First-principles data

| Compound | Space group | Method | Computed energy gap [eV] | experiment |
|---|---|---|---|---|
| BiCa2MgN | No. 123 | HSE06 | 0.00 | - |
| TiS2 | R-3m | HSE06 | 0.55 | TiS2 (C6 (CdI2 type), P-3m1): optical gap = 0.7 eV (298 K, near-stoichiometric, slightly Ti-rich) |
| CsF6I | No. 148 | r2SCAN | 4.41 | - |
| MnO4V | No. 7 | HSE06 | 1.74 | - |
| AgBi2CeLi2 | No. 164 | HSE06 | 0.37 | - |
| NpMnCoP2 | I-4m2 | HSE06 | 0.00 | - |
| Lu4(Te4O10)(SO4)4 | P-1 | HSE06 | 5.18 | - |
| Yb2CoRhO6 | C2/m | HSE06 | 2.47 | - |
| K2TeO2F4 | I4/m | HSE06 | 5.43 | - |
| BaIn4Pt4 | No. 137 | r2SCAN | 0.00 | - |
| Y2Rh2Ge | C2/c | HSE06 | 0.00 | - |
| Cu2IrGa | P4/mmm | r2SCAN | 0.00 | - |
| C38H34N6 | P-1 | r2SCAN+rVV10 | 1.46 | - |
| F14Sb2Xe | No. 2 | r2SCAN+rVV10 | 3.12 | - |
| CuKLu2S4 | No. 63 | HSE06 | 2.02 | - |
| Bi2Cs2RbTl | No. 72 | HSE06 | 0.58 | - |
| In2USnSe4 | P2/m | HSE06 | 0.64 | - |
| Mn4Co2GeSi | P-4m2 | r2SCAN | 0.00 | - |
| IrMn2S4 | No. 91 | HSE06 | 0.78 | - |
| marcasite-type RuAs2 | Pnnm | GW (G₀W₀@r2SCAN) | 0.85 | band gap = 0.8 eV (powder, 300 K, optical reflectance) |
| BiCaNiO9P2 | No. 62 | r2SCAN+U | 0.00 | - |
| La6Pd2Ru | No. 14 | r2SCAN | 0.00 | - |
| BaO3V | No. 1 | HSE06 | 1.62 | - |
| HfSe2S | P21/m | HSE06 | 1.07 | - |
| O6ReSr3 | No. 14 | r2SCAN | 0.00 | - |
| La2RuSn2 | No. 12 | HSE06 | 0.00 | - |
| Al5Au6Mg | No. 65 | r2SCAN | 0.00 | - |
| BaGa2S2Se2 | No. 66 | HSE06 | 3.16 | - |
| Ag3F8P | No. 21 | HSE06 | 3.24 | - |
| CrO6Ta2 | No. 12 | HSE06 | 2.85 | - |
| C4H2Cl2N4O3 | No. 14 | HSE06 | 4.33 | - |
| Au3BeSr | No. 129 | r2SCAN | 0.00 | - |